Simulation summary

1. VNi₅ [P4/mmm]: DFT (r2SCAN) net magnetization 0.49 μB per atom
2. TiGe [P-6m2]: DFT (r2SCAN) net magnetization 0.50 μB per atom
3. Pt₂Co₅NiGe₄ [Fmm2]: hybrid DFT (HSE06) (remark: doubtful: the cell isn't fully relaxed) net magnetization 0.66 μB per atom
4. L21 TiCo₂Ga, +4.5% (001) biaxial strain: DFT (PBEsol) net magnetization 0.23 μB per atom [experiment: unstrained TiCo2Ga (Fm-3m): saturation moment per atom = 0.1875 μB]
5. PtNO2F6 [Cmmm], at 6 GPa: optPBE-vdW net magnetization 0.10 μB per atom
6. PbVO₂H [P4/mmm]: SOGGA (remark: not the ground state) net magnetization 0.19 μB per atom
7. Heusler MnRh2Ge [Fm-3m]: hybrid DFT (HSE06) net magnetization 1.27 μB per atom [experiment: saturation moment per atom = 1.16 μB (L2_1 Heusler)]
8. TiCo₄Pt [F4̄3m]: DFT (LDA) net magnetization 0.88 μB per atom
9. PtNi₃O₆ [R3]: DFT (PBEsol) net magnetization 0.00 μB per atom
10. Mg₃Mn₃Se₄Te₂ [P3m1], +3% (0001) biaxial strain: AM05+U (remark: not the ground state) net magnetization 1.25 μB per atom
11. CuGeF₆ [P1̄]: hybrid DFT (HSE06) net magnetization 0.12 μB per atom
12. Ti₃AuN [Pm3̄m], +3% (001) biaxial strain: r2SCAN+D3(BJ)-ATM net magnetization 0.21 μB per atom